{"compound": "nitratine (NaNO₃)", "method": "r2SCAN+SOC", "r2SCAN gap with the coupling [eV]": 3.65}
{"compound": "Au1 Ge1 La3 S7", "space_group": "#173", "method": "r2SCAN+SOC", "r2SCAN gap with the coupling [eV]": 2.01}
{"compound": "WSeS", "space_group": "P-6m2", "method": "r2SCAN+SOC", "r2SCAN gap with the coupling [eV]": 0.71, "experiment": "WSeS (P3m1): optical gap = 1.89 eV (film, 1 layer, 4 K, reflectance contrast and photoluminescence)"}
{"compound": "lithium tantalum oxide LiTaO₃", "space_group": "#198", "method": "r2SCAN+SOC", "r2SCAN gap with the coupling [eV]": 4.02, "experiment": "LiTaO3 (R3c): band gap = 4.8 eV (powder, UV-vis diffuse reflectance)"}